Calculated properties

We ran DFT-r2SCAN on tetragonal FeGa3 [P4_2/mnm] (remark: doubtful) and found that its mean electron effective mass is 1.03 electron masses.
We ran DFT-PBEsol on Pb3Ge3WO12 [R3] and found that its formation energy is -1.67 eV per atom.
When monoclinic In4P3As [Cm] (+0.5% (010) biaxial strain) is calculated with HSE06@PBE, the computed smallest direct gap is 0.942 eV.
When trigonal ScCuS2 [P3m1] (ε_[0001] = -2.4%, uniaxial) is calculated with MACE-MPA-0 (machine-learned potential), the energy relative to the unstrained cell is 4.135 meV/atom and the uniaxial stress, positive in tension is -3.020 GPa.
When Pb3Zr2O7 [I4/mmm] is calculated with DFT-PBE (remark: doubtful: it includes the strain energy of another functional's geometry), the formation energy is -2.20 eV per atom.
When MnP-type CoP is calculated with LAK, the density of states within about 0.2 eV of the Fermi level is 0.491 states/eV per atom.
As measured, ScN (Fm-3m) has a bulk modulus of 221 GPa (powder, synchrotron XRD in a diamond anvil cell to 53.9 GPa). When hexagonal ScN [P6_3mc] (cell parameters taken from InN) is calculated with PET-OMat-S (machine-learned potential), the bulk modulus is 97 GPa.
Measurements on Mo2S3Se (alloy, P63/mmc) find an optical gap of 1.79 eV (1 layer, photoluminescence). We ran GW (G0W0 from PBE) on trigonal Mo2S3Se [P3m1] (ε_[11-20] = +1%, uniaxial) and found that its computed band gap is 1.11 eV.
When rhombohedral PtNiTe2 [R3m] is calculated with PBE+D3(BJ), the lattice constant a is 3.879 Å, the lattice constant c is 18.94 Å, the density is 10.28 g/cm³ and the mean distance to the nearest neighbour is 2.539 Å.
When orthorhombic Zr4O7Te [Pmm2] (ε_[010] = +2.4%, uniaxial) is calculated with DFT-PBE, the density of states within about 0.4 eV of the Fermi level is 0.067 states/eV per atom.
In experiments on BiScO3 (C2), the volume is 13.73 Å³/atom (diffraction). When BiScO3 [R3m] is calculated with SevenNet-0 (machine-learned potential), the volume is 15.1 Å³ per atom.
When orthorhombic Hf4ZrC2N3 [Imm2] is calculated with TPSS (remark: doubtful: it includes the strain energy of another functional's geometry), the formation energy is -1.60 eV per atom.